MgAl2O4 (Fd-3m): calculated and measured properties

Lattice thermal conductivity at 300 K. Calculations give 33.51 W/(m K) with Boltzmann equation in PET-MAD, on a structure that the potential relaxed and DFT didn't, by the Boltzmann equation in a learned potential and 29.14 W/(m K) with Boltzmann equation in PET-OMat, on a structure that the potential relaxed and DFT didn't, by the Boltzmann equation in a learned potential. Measurements give 14.6 W/(m K) (thermal conductivity, spinel, 298 K), 0.15 W/(cm K), or 15 W/(m K) (thermal conductivity, spinel, single crystal, 298 K), 15.1 W/(m K) (thermal conductivity, spinel, ceramic) and 23 W/(m K) (thermal conductivity, single crystal, 303 K, digitized by NIST from a figure with several data sets).